Calculated properties

monoclinic TaLa₂LiO₆ (P2₁/c, #14) by HSE06 hybrid DFT (remark: doubtful) → hole eff. mass (directional harmonic avg.) 2.257 m₀
UIrAl (P-62m) by HSE06 hybrid DFT → net magnetic moment μ 0.72 μB/atom [observed: saturation moment per atom = 0.32 μB (magnetization)]
cubic HfPo (F4̄3m, #216) by PBEsol+SOC → E_f 0.83 eV per atom
rhombohedral Ba₂SbBr (R3̄m, #166) by HSE06 hybrid DFT → E_f -1.74 eV per atom